Calculated properties

formula, space group, system, theory, remark, result, observed
D019 trititanium aluminide, -, -, PET-OMAD-S (machine-learned potential), -, lowest optical phonon at the zone centre (negative if imaginary) 48.36 cm⁻¹, -
alpha-LiBi, -, -, DFT-PBEsol, -, bulk modulus 39 GPa, -
rock-salt BaS, Fm-3m, -1.6% biaxial strain in the (110) plane, DFT-PBEsol, -, lowest optical phonon at the zone centre (negative if imaginary) 143.9 cm⁻¹; mean electronic relative permittivity 5.108; long-wavelength refractive index (mean over directions) 2.260, "unstrained BaS (Fm-3m): refractive index = 2.155 (at 589 nm, 298 K); unstrained BaS (rock-salt, Fm-3m): electronic permittivity = 4.64"
lithium calcium orthosilicate (Li2CaSiO4), I-42m, -, PET-OMAD-S (machine-learned potential), -, mean lattice thermal conductivity at 300 K 6.560 W/(m K); lattice thermal conductivity across the c axis at 300 K 7.491 W/(m K); lattice thermal conductivity along the c axis at 300 K 4.696 W/(m K); mean lattice thermal conductivity at 300 K with a single isotope of each element 6.657 W/(m K), -
zinc-blende CdS, F-43m, at 4 GPa, DFT-r2SCAN, -, volume 23.9 Å³/atom, CdS (F-43m) at ambient pressure: volume = 24.81 Å³/atom (diffraction)
c-boron nitride, -, "biaxial ε∥ = -1%, (001) plane", SevenNet-l3i5 (machine-learned potential), -, "energy relative to the unstrained cell 2.699 meV/atom; mean in-plane stress, positive in tension -7.382 GPa", -
GeSi3, P-4m2, "biaxial ε∥ = +1.2%, (110) plane", PET-OMAD-S (machine-learned potential), -, volume 20.9 Å³/atom, -
wurtzite zinc monoxide, P63mc, at a pressure of 2 GPa, DFT-PBEsol, -, change in volume -1.309 %, -
elemental sodium (Na), Im-3m, at a pressure of 6 GPa, PET-OMAD-S (machine-learned potential), -, bulk modulus 25 GPa, Na (Im-3m) at ambient pressure: bulk modulus = 6.8 GPa (experimental value quoted from Kittel's table)
fluorite-type LuH2, Fm-3m, +2.25% biaxial strain in the (001) plane, vdW-DF-cx, -, calculated band gap 0.00 eV, "unstrained LuH2 (cubic fluorite, Fm-3m): band gap = 0 eV (metallic, no gap)"
Li2CAs2, I4/mmm, -, WC, doubtful, mean electron mass 0.23 m_e, -
wurtzite zinc monosulfide, -, -, DFT-PBEsol, -, elastic constant C33 151.2 GPa; elastic constant C44 28.33 GPa; Poisson's ratio (Hill average) 0.313; longitudinal speed of sound in a polycrystal 5.434 km/s; transverse speed of sound in a polycrystal 2.833 km/s; elastic Debye temperature 352.6 K, "C33 = 138 GPa (single crystal, ultrasonic), C44 = 28 GPa (single crystal, ultrasonic), Poisson's ratio = 0.31 (single crystal); ZnS (F-43m): transverse speed of sound = 2.78 km/s (from the shear modulus and density); ZnS (cubic, F-43m): Debye temperature = 330 K; ZnS (sphalerite, F-43m): longitudinal speed of sound = 5.38 km/s (isotropic polycrystal average)"
ZrTaB2, P4/mmm, at the lattice parameters of ZrTaC2, DFT-PBEsol, -, "resistivity times mean free path, ρλ (in the basal plane) 9.348 10⁻¹⁶ Ω m²; resistivity times mean free path, ρλ (along c) 9.100 10⁻¹⁶ Ω m²", -
lead(II) titanate (PbTiO3), P4mm, "biaxial ε∥ = +2%, (001) plane", optB88-vdW, -, "energy relative to the unstrained cell 4.858 meV/atom; mean in-plane stress, positive in tension 3.304 GPa", -
argutite (germanium(IV) oxide), -, -, DFT-PBEsol, -, hole mass (harmonic mean over directions) 1.270 m_e; shear modulus (Hill average) 131.1 GPa; Young's modulus (Hill average) 330.2 GPa; elastic constant C11 289.3 GPa; elastic constant C12 172.1 GPa, "shear modulus = 150.8 GPa (rutile structure, 298 K, isotropic average), Young's modulus = 378 GPa (tetragonal, isotropic average), C11 = 337.2 GPa (rutile structure, 298 K), C12 = 188.2 GPa (single crystal, ultrasonics)"
WSiC2, R3m, -, DFT-r2SCAN, -, "resistivity times mean free path, ρλ (in the basal plane) 13.38 10⁻¹⁶ Ω m²; resistivity times mean free path, ρλ (along c) 27.32 10⁻¹⁶ Ω m²", -
LaMg3, Fm-3m, -, DFT-PBEsol, -, bulk modulus 40 GPa, -
Pt2Si, I4/mmm, -, DFT-PBE, doubtful: it includes the strain energy of another functional's geometry, energy of formation -0.68 eV/atom, formation enthalpy = -213 kJ/mol (298 K)
LaAlSi, P-6m2, -, DFT-r2SCAN, -, resistivity from phonons at 300 K (in the basal plane) 32.81 μΩ cm; resistivity from phonons at 300 K (along c) 43.25 μΩ cm; electron-phonon coupling constant λ 0.204; electrons' mean free path at 300 K 13.68 nm, -
Ba3CdO4, Pm-3m, -, DFT (LDA), -, volume 18.7 Å³/atom, -
NaAg2, Fd-3m, -, DFT (LDA), -, energy of formation -0.07 eV/atom, -
D022 niobium trialuminide, -, [110] axis strained uniaxially by -2%, PET-MAD-S 1.6 (machine-learned potential), -, volume 15.5 Å³/atom, -
indium metal (In), I4/mmm, -, DFT-PBE, -, volume 27.5 Å³/atom, volume = 25.49 Å³/atom (diffraction)
cubic aluminium arsenide, -, "biaxial ε∥ = -1.6%, (110) plane", DFT-PBEsol, -, density 3.786 g/cm³; mean distance to the nearest neighbour 2.432 Å; shortest distance from Al to its first shell of neighbours 2.432 Å; longest distance from Al to its first shell of neighbours 2.448 Å; strain normal to the (110) plane 1.077 %, unstrained AlAs (F-43m): density = 3.79 g/cm³ (298 K)